Calculations on Ru₃Al₄ (space group R3̄m, #166) with DFT (PBEsol) yield a cell volume per atom of 14.6 Å³ per atom.
As measured, unstrained Ca2Ta2O7 (Fd-3m) has a volume of 12.67 Å³/atom (diffraction). Calculations on cubic pyrochlore calcium pyrotantalate (ε_[111] = +1.6%, uniaxial) with DFT (PBEsol) yield a cell volume per atom of 13.0 Å³ per atom.
Calculations on TaVNi₆ (space group Pmm2, #25) (+3.6% equibiaxial strain in (010)) with PET-OMat-S (machine-learned potential) yield a cell volume per atom of 12.3 Å³ per atom.
With PET-OMat-S (machine-learned potential), we obtain for MnIn₁₂ (space group Im3̄, #204) (3 GPa) a cell volume per atom of 24.1 Å³ per atom.
With MACE-MPA-0 (machine-learned potential), we obtain for LiOsI₆ (space group R3̄m, #166) (1 GPa) a cell volume per atom of 40.0 Å³ per atom.
Calculations on Si₄Ge₇C₅ (space group Pm, #6) with DFT (PBEsol) yield a cell volume per atom of 15.7 Å³ per atom.
With PET-OMat-S (machine-learned potential), we obtain for CaPdGa (space group P2₁/c, #14) a cell volume per atom of 21.3 Å³ per atom.
With r2SCAN meta-GGA, we obtain for TiRu₂Al (space group P4/mmm, #123) a cell volume per atom of 13.9 Å³ per atom.
With PET-OMat-S+D3(BJ) (machine-learned potential), we obtain for CdMgSeTe (space group R3m) a cell volume per atom of 30.3 Å³ per atom.
With DFT (PBEsol), we obtain for AuGe₄ (space group Ccce, #68) a cell volume per atom of 18.7 Å³ per atom.
Calculations on BaSrLuFeO₆ (space group F4̄3m, #216) with r2SCAN meta-GGA yield a cell volume per atom of 13.1 Å³ per atom.
Calculations on VSn₃S₅Se₃ (space group Cm, #8) with DFT (PBEsol) yield a cell volume per atom of 23.3 Å³ per atom.
In experiments on Bi (R-3m), the volume is 34.99 Å³/atom (4 K, diffraction). With DFT (PBEsol), we obtain for simple cubic bismuth (space group Pm3̄m, #221) a cell volume per atom of 33.5 Å³ per atom.
Measurements on C6H6 (P21/c) find a volume of 8.51 Å³/atom (296 K, diffraction). Calculations on monoclinic benzene (C₆H₆) (space group P2₁/c, #14) with HSE06+D3 yield a cell volume per atom of 9.5 Å³ per atom.
Calculations on ScTaCoSi₂ (space group C2/m, #12) (-1% equibiaxial strain in (010)) with r2SCAN meta-GGA yield a cell volume per atom of 14.5 Å³ per atom.
With r2SCAN meta-GGA, we obtain for CaZrN₂ (space group I4̄2d, #122) a cell volume per atom of 16.7 Å³ per atom.
Calculations on LaAlTiO₅ (space group C2/c, #15) (+3% equibiaxial strain in (001)) with HSE06 hybrid DFT yield a cell volume per atom of 13.0 Å³ per atom.
With HSE06+D3, we obtain for InSbSe3 (space group Cmc21) a cell volume per atom of 26.9 Å³ per atom.
Calculations on La2CdZnAs2O2 (space group P-4m2) with DFT (PBEsol) yield a cell volume per atom of 19.2 Å³ per atom.
Calculations on Cs₂Tl₂NiPdSe₄ (space group Pmm2, #25) with HSE06 hybrid DFT yield a cell volume per atom of 30.6 Å³ per atom.
Calculations on K2NiH4 (space group I4/mmm) with HSE06 hybrid DFT yield a cell volume per atom of 17.5 Å³ per atom.
With PET-OMat-S (machine-learned potential), we obtain for NiAu₂AgIn₂ (space group R3m, #160) a cell volume per atom of 21.2 Å³ per atom.
In experiments on C2H5NO2 (P32) at ambient pressure, the volume is 7.80 Å³/atom (173 K, diffraction). With MACE-MPA-0+D3(BJ) (machine-learned potential), we obtain for γ-glycine (C₂H₅NO₂) (space group P3₁, #144) (1 GPa) a cell volume per atom of 7.9 Å³ per atom.
In the lab, PdTi (Pm-3m) at ambient pressure shows a volume of 16.08 Å³/atom (diffraction). With r2SCAN meta-GGA, we obtain for PdTi (space group Pm3̄m, #221) (16 GPa) a cell volume per atom of 14.5 Å³ per atom.
With DFT (PBEsol), we obtain for Co2Sn3 (space group P-3m1) a cell volume per atom of 17.3 Å³ per atom.
With HSE06 hybrid DFT, we obtain for Ba₄SbTe₂Br (space group I4/mmm, #139) a cell volume per atom of 43.1 Å³ per atom.
As measured, Pd (Fm-3m) has a volume of 14.75 Å³/atom (diffraction). With SevenNet-l3i5 (machine-learned potential), we obtain for face-centered cubic palladium a cell volume per atom of 15.5 Å³ per atom.
Calculations on Ag2Cu3NiSn2 (space group Pm) with r2SCAN meta-GGA yield a cell volume per atom of 15.4 Å³ per atom.
With r2SCAN+rVV10, we obtain for Pt₅Al₆ (space group Immm, #71) a cell volume per atom of 15.0 Å³ per atom.
Calculations on RuCo5 (space group Cmmm) with HSE06 hybrid DFT (remark: doubtful: it relaxed to a cell whose proportions differ from the given one's by over 8%) yield a cell volume per atom of 12.3 Å³ per atom.
Experiment gives PbS (Fm-3m) a volume of 25.86 Å³/atom (120 K, diffraction). Calculations on lead sulfide (space group Cmcm, #63) with DFT-LDA yield a cell volume per atom of 24.4 Å³ per atom.
With PET-OMat-S (machine-learned potential), we obtain for RbNbCl₆ (space group C2/m, #12) a cell volume per atom of 32.3 Å³ per atom.